Computed values

compound & symmetry & system & method & remark & result & experiment \\
\hline
Cd3WN4 & I-42m & - & EV93 & - & mean electron effective mass 0.73 m_e & - \\
RhBiF$_6$ & R-3 & - & r2SCAN meta-GGA & - & volume 14.7 Å³/atom & - \\
BiIrTi$_6$ & Pm-3 & - & HSE06 hybrid DFT & - & volume 16.8 Å³/atom & - \\
GaPdHf & P-6m2 & - & PET-OMat-S (machine-learned potential) & - & volume 17.2 Å³/atom & GaPdHf (P-62c): volume 16.99 Å³/atom (293 K, diffraction) \\
Sn$_2$La$_6$ON & Fm-3m & - & r2SCAN meta-GGA & - & density of states within about 0.4 eV of the Fermi level 0.783 states/eV per atom; highest zone-centre vibration of the computed cell 345.9 cm⁻¹; energy of mixing from La3SnO and La3SnN in the Pm-3m structure -13.47 meV/atom & - \\
Ba2CuO3 & Immm & -1% uniaxial strain along [001] & r²SCAN+rVV10 & - & calculated band gap 0.00 eV & - \\
SnPS$_3$ & R-3 & - & DFT-LDA & - & calculated band gap 1.23 eV & - \\
CdSiBi2 & I-42d & +2% uniaxial strain along [100] & optPBE-vdW & without LO-TO splitting & highest zone-center phonon frequency 274 cm-1 & - \\
Lu$_2$NS & R3m & using the Sc$_2$NS cell parameters & BEEF-vdW & - & calculated band gap 0.00 eV & - \\
Pt$_2$PdFe & P4/mmm & - & DFT (PBEsol) & without LO-TO splitting & highest zone-center phonon frequency 221 cm-1 & - \\
Ga$_3$BN$_2$P$_2$ & P3m1 & using the Al$_3$BN$_2$P$_2$ cell parameters & r2SCAN meta-GGA & - & calculated band gap 0.00 eV & - \\
magnesium metatitanate & Cmcm & - & r2SCAN meta-GGA & - & density 4.135 g/cm³; mean distance to the nearest neighbour 1.975 Å; lattice constant a 2.867 Å; lattice constant b 9.369 Å; lattice constant c 7.185 Å; mean distance from the Ti site to its 6 nearest neighbours 1.963 Å & MgTiO3 (hexagonal, R-3): density 4 g/cm³ (approximate) \\
PtTiSi & F-43m & +2% (110) biaxial strain & HSE06 hybrid DFT & - & calculated band gap 1.42 eV & - \\
2H-copper(I) aluminate & P6$_3$/mmc & uniaxial strain ε = -3% along [1-100] & DFT-LDA & - & volume 9.5 Å³/atom & unstrained CuAlO2 (P63/mmc): volume 9.99 Å³/atom (diffraction) \\
potassium calcium triiodide & Cmcm & - & mBEEF & - & volume 42.4 Å³/atom & - \\
LaGe$_2$NbO$_8$ & I-4m2 & - & DFT (PBEsol) & doubtful & mean electron effective mass 2.45 m_e & - \\
V$_2$TiCN$_2$ & P-3m1 & using the TiNb$_2$CN$_2$ cell parameters & DFT-LDA & - & density of states within about 0.2 eV of the Fermi level 0.797 states/eV per atom & - \\
Mg$_2$Sb$_2$S$_4$BrCl & Cm & - & PET-OMAD-S (machine-learned potential) & - & bulk modulus 37 GPa & - \\
TiSeTe & C2/m & - & rVV10 & without LO-TO splitting & highest zone-center phonon frequency 272 cm-1 & - \\
K$_2$SiGeH$_6$ & Pm & - & r2SCAN meta-GGA & - & static dielectric constant 6.8 & - \\
InAlCdGeSbAs$_3$ & P1 & - & DFT-LDA & - & formation energy -0.15 eV/atom & - \\
MoSnS$_2$Se$_2$ & P3m1 & - & r²SCAN+rVV10 & without LO-TO splitting & highest zone-center phonon frequency 366 cm-1 & - \\
GaBP2 & Pmc21 & - & PET-OMAD-S (machine-learned potential) & without LO-TO splitting & highest zone-center phonon frequency 702 cm-1 & - \\
PbCl2 & P21/m & +1% biaxial strain in the (100) plane & vdW-DF2 & without LO-TO splitting & highest zone-center phonon frequency 182 cm-1 & - \\
Pt2SiGe3 & Pm & - & vdW-DF3-opt2 & - & volume 17.4 Å³/atom & - \\
KGaTe2 & I-42d & - & HSE06 hybrid DFT & - & formation energy -0.79 eV/atom & - \\
GeSi$_3$C$_4$ & P-4m2 & - & mBEEF & - & formation energy -0.17 eV/atom & - \\
Ba2ReH7 & Cm & - & r2SCAN meta-GGA & without LO-TO splitting & highest zone-center phonon frequency 2009 cm-1 & - \\
Li$_4$OBr$_2$ & I4/mmm & - & DD-r²SCANH & - & calculated smallest direct gap 7.859 eV & - \\
AlTi$_2$ & P6$_3$/mmc & using the Ti$_2$Sn cell parameters & HSE06 hybrid DFT & - & calculated band gap 0.00 eV & - \\
gamma′-trinickel aluminide & Pm-3m & +1.6% (001) biaxial strain & AM05 & - & density of states within about 0.2 eV of the Fermi level 0.988 states/eV per atom; mean Fermi velocity 2.271 10⁵ m/s; spin polarisation near the Fermi level -32.54 %; largest spin moment on one atom 0.222 μB; energy relative to the unstrained cell 3.342 meV/atom; mean in-plane stress, positive in tension 2.935 GPa & unstrained Ni3Al (cubic Cu3Au type (L1_2), Pm-3m): ordered moment 0.075 μB (for Ni, magnetisation) \\
Cd3HgS2Te2 & R3m & - & PET-OMAD-S (machine-learned potential) & - & formation energy -0.38 eV/atom & - \\